DFT results

Q: What does revPBE+D3(BJ) give for CaTl2Si2 (P4mm) (+1% biaxial strain in the (110) plane)?
A: The volume is 29 A^3/atom.

Q: What does PBEsol give for HfZrBa$_2$O$_6$ (P4/mmm, No. 123) (lattice parameters set to Ba$_2$ZrTiO$_6$ values)?
A: The average nearest-neighbor distance ⟨d$_{NN}$⟩ is 2.201 angstrom and the Hf-site bond length averaged over the 6 nearest neighbours is 2.032 angstrom.

Task: estimate the PBEsol result for Ta$_6$ZrC$_7$ (R-3m, No. 166) (under biaxial strain of +1.5% in the (0001) plane).
Answer: out-of-plane strain normal to (0001) -1.042 %

Q: What does PBEsol give for NbZrCN (R3m, No. 160)?
A: The electronic density of states near the Fermi level (within about 0.2 eV) is 0.326 states/eV per atom and the average band velocity magnitude at E$_F$ is 6.800 10⁵ m/s.

Task: estimate the PBE result for Mn3CoN (R3m).
Answer: density ρ 7.264 g cm⁻³, average nearest-neighbor distance ⟨d$_{NN}$⟩ 1.791 angstrom, cell length a 5.272 angstrom, lattice constant c 6.774 angstrom and average first-shell bond length around the Mn site 1.798 angstrom

Q: What does PBE give for GaAlN2 (P3m1)?
A: The bulk elastic modulus is 180 GPa.

Q: What does PBE give for WMo (Cmmm) (+1.5% biaxial strain in the (010) plane)?
A: The volume is 16 A^3/atom.

Task: estimate the r2SCAN result for SnTiSi$_2$O$_8$ (P3, No. 143) (P3 configuration, 88% heteroatomic pairs) (remark: doubtful: it includes the strain energy of another functional's geometry).
Answer: energy per atom referenced to the P3-ordered phase with 25% unlike pairs -13.58 meV atom⁻¹

Task: estimate the LDA result for AuInClBr (Amm2) (remark: doubtful).
Answer: electronic density of states near the Fermi level (within about 0.2 eV) 0.050 states/eV per atom

Q: What does HSE06 give for CrBr$_2$ (P4$_2$/mnm, No. 136)?
A: The net spin moment is 1.3 μ_B/atom.

Task: estimate the SevenNet-0 (machine-learned potential) result for ZrHfN$_2$ (P4/mmm, No. 123) (uniaxial [100] strain of +2%, laterally clamped).
Answer: strain-induced change in total energy 5.670 meV atom⁻¹ and uniaxial stress σ (positive in tension) 7.470 GPa

Task: estimate the r2SCAN result for Al$_8$MoTi$_3$ (Amm2, No. 38) (ε_[100] = +0.75%, uniaxial).
Answer: cell length a 7.947 angstrom, b-axis lattice constant 3.880 angstrom, lattice constant c 12.08 angstrom, density ρ 4.060 g cm⁻³, average nearest-neighbor distance ⟨d$_{NN}$⟩ 2.689 angstrom and shortest Ti nearest-neighbour distance 2.688 angstrom

Task: estimate the PBE+U result for FeNa$_6$B$_4$O$_{10}$ (P-1, No. 2).
Answer: cell length a 3.860 angstrom, b-axis lattice constant 7.734 angstrom and lattice constant c 10.36 angstrom

Q: What does LAK give for HfN (P6$_3$/mmc, No. 194) (pressure: 5 GPa)?
A: The volume is 12 A^3/atom.
Experimentally, HfN (Fm-3m) at ambient pressure has a volume of 11.53 Å³/atom (diffraction).

Q: What does MACE-MPA-0 (machine-learned potential) give for MoCrO$_6$ (P42$_1$2, No. 90)?
A: The lowest zone-center optical phonon frequency (negative if imaginary) is -353.1 cm-1.

Task: estimate the PBE+U result for CrAg$_2$Li$_3$F$_8$ (R-3m, No. 166).
Answer: cell length a 6.255 angstrom and lattice constant c 16.53 angstrom

Q: What does WC give for Heusler Fe$_2$CrSi?
A: The net spin moment is 0.5 μ_B/atom.
In the lab, it shows a saturation moment per atom of 0.5125 μB (polycrystal, 5 K, saturation magnetisation).

Task: estimate the PBEsol result for In$_2$Cu$_2$S$_3$Se (C2, No. 5) (uniaxial [010] strain of +1%, laterally clamped).
Answer: lowest zone-center optical phonon frequency (negative if imaginary) 67.40 cm-1

Q: What does SevenNet-l3i5 (machine-learned potential) give for VTiBa$_2$O$_6$ (P4/mmm, No. 123)?
A: The volume is 13 A^3/atom.

Q: What does WC give for In$_3$PdNi$_2$ (Cmmm, No. 65) (under biaxial strain of +3% in the (001) plane)?
A: The electronic density of states near the Fermi level (within about 0.2 eV) is 0.555 states/eV per atom, the strain-induced change in total energy is 22.93 meV atom⁻¹ and the mean in-plane normal stress in the tension-positive convention is 6.037 GPa.

Task: estimate the PET-OMat-S (machine-learned potential) result for Mo$_2$Nb$_3$HfC$_3$ (P3m1, No. 156).
Answer: lowest zone-center optical phonon frequency (negative if imaginary) 45.08 cm-1

Task: estimate the PBE result for InScN$_2$ (C2/m, No. 12) (remark: doubtful).
Answer: harmonic mean of the directional hole effective masses 0.759 m_e

Task: estimate the MACE-MPA-0 (machine-learned potential) result for In$_2$Cd$_3$SiO$_8$ (Cm, No. 8) (remark: without LO-TO splitting).
Answer: ω$_{max}$(Γ) 775 cm-1

Task: estimate the rev-vdW-DF2 result for MnTiO2Br2 (Pmm2).
Answer: enthalpy of formation -2.0 eV atom⁻¹